compound  space group  case  functional  remark  result  observed
Sn₂Ge₃SeTe₄  #160  -2.4% (11-20) biaxial strain  r2SCAN+rVV10  -  ΔE vs. the undeformed cell 8.905 meV atom⁻¹; direction-averaged in-plane stress σ_ip (positive for tension) -2.247 GPa  -
Ba₂LuFeO₆  #225  -  LC-ωPBE  not the ground state  cell volume per atom 13.2 Å³ per atom  -
D022 NbAl₃  #139  -2.4% equibiaxial strain in (110), other strain components zero  r2SCAN+D3(BJ)  -  computed E_g 0.00 eV  unstrained NbAl3 (phase not stated): band gap = 0 eV (metallic, no gap)
Y₂PtAl₃  #166  -  r2SCAN  -  ρ × λ parallel to the c axis 13.17 10⁻¹⁶ Ω m²  -
BaSrH₃Cl  #12  -  GLLB-SC  doubtful  directional harmonic mean hole mass ⟨1/m_h*⟩⁻¹ 0.558 mₑ  -
Hg₃As₂I₂  #12  -  r2SCAN+D3(BJ)  -  length of lattice vector a 12.85 Å; unit-cell edge length b 3.995 Å; lattice parameter c 8.648 Å; density 7.647 g/cm3; average nearest-neighbour interatomic distance 2.671 Å; β (conventional cell) 100.4 deg  -
BeZnGe₂Bi₄  #82  -  HISS  -  cell volume per atom 29.2 Å³ per atom  -
Mg₂Zn₂STe₃  #25  -  MACE-MPA-0 (machine-learned potential)  -  shear modulus (VRH average) 17.02 GPa; Hill-averaged Young's modulus 44.92 GPa; polycrystalline Poisson's ratio ν (Hill average) 0.320; v_L (polycrystal) 3.909 km/s; speed of sound (shear waves, polycrystal) 2.014 km/s; Debye temperature Θ_D from the average sound velocity 217.6 K  -
YNbS₄  #13  -  PET-MAD-S 1.6 (machine-learned potential)  -  softest optical mode frequency at q = 0 (negative if unstable) 86.58 cm-1  -
InGa3S4Te2  P1  -  r2SCAN  -  mean In–neighbor distance (4 nearest neighbors) 2.576 Å  -
RhAuSn₂  #164  -  HSE06  -  D(E) averaged from about 0.2 eV below to about 0.2 eV above E_F 0.347 states/eV per atom  -
Ta₃Mo₃Ge₂Si  #189  -  r2SCAN  -  cell volume per atom 15.6 Å³ per atom  -
ScZrRuZn  F-43m  -  r2SCAN  -  computed E_g 0.00 eV  -
Zr₆PtZn  #200  -  PBEsol  -  softest optical mode frequency at q = 0 (negative if unstable) 94.89 cm-1  -
Ir₂PdLi₃  #65  -  SevenNet-0 (machine-learned potential)  -  formation energy -0.09 eV/atom  -
Hg₅SSeTe₃  #160  -1% strain applied along the [0001] axis  Stillinger-Weber (force field)  -  cell volume per atom 30.5 Å³ per atom  -
Al₂HfO₅  #15  -  r2SCAN  -  cell volume per atom 10.1 Å³ per atom  -
Cd₅SSe₄  #119  -  PBEsol  -  directional harmonic mean hole mass ⟨1/m_h*⟩⁻¹ 0.157 mₑ; shear modulus (VRH average) 15.82 GPa; Hill-averaged Young's modulus 43.22 GPa; C11 80.58 GPa; C12 33.78 GPa  -
TaVPd₂  #99  -  LDA  doubtful: it includes the strain energy of another functional's geometry  energy of mixing ΔE_mix (reference states: TaPd and VPd, both in space group P4/nmm) 9.279 meV atom⁻¹  -
perovskite KZnF₃  #221  -  LDA  -  cell volume per atom 12.7 Å³ per atom  volume = 13.29 Å³/atom (diffraction)
GaBAsSb  #25  -  r2SCAN  without LO-TO splitting  highest phonon wavenumber at q = 0 (without LO–TO splitting) 567 cm-1  -
tetragonal BaO2  I4/mmm  +3% shear strain between [001] and [110]  PBEsol  -  static dielectric constant κ 15.9  unstrained BaO2 (I4/mmm): static permittivity = 10.7 (298 K, at 2 MHz)
Mg5OTe4  I-4m2  -  r2SCAN  doubtful  effective mass of electrons 0.20 mₑ  -
TiTa₂Nb₃  #123  +3% strain applied along the [110] axis  HSE06  -  computed E_g 0.00 eV  -
HfPt₂Au  #139  +0.5% (001) biaxial strain  HSE06  -  D(E) averaged from about 0.2 eV below to about 0.2 eV above E_F 0.233 states/eV per atom; average Fermi velocity 8.343 10⁵ m/s; ΔE vs. the undeformed cell 0.771 meV atom⁻¹; direction-averaged in-plane stress σ_ip (positive for tension) 1.457 GPa  -
W₃Se₄Te₂  #164  fixed Zr₃Se₄Te₂ cell  HSE06  -  computed E_g 0.00 eV  -
Rb₂Ag₂HfS₄  #21  -  r2SCAN  -  cell volume per atom 27.7 Å³ per atom  -
Ga2AlN3  P3m1  -  rVV10  -  computed E_g (direct) 2.024 eV  Ga2AlN3 (alloy, P63mc): band gap = 4.09 eV (film, photoluminescence peak)
W3MoC2Si2  P3m1  -  PBEsol  -  formation energy -0.05 eV/atom  -
Ba₃CaSe₄  #221  -  TPSSh  doubtful: it includes the strain energy of another functional's geometry  energy of mixing ΔE_mix (reference states: BaSe and CaSe, both in space group Fm-3m) 71.35 meV atom⁻¹  -
ZrCo2P2  P-3m1  -  PBEsol  -  softest optical mode frequency at q = 0 (negative if unstable) 174.1 cm-1  -
TaWMo₂C₄  #10  -  PBEsol  -  bulk modulus B 361 GPa  -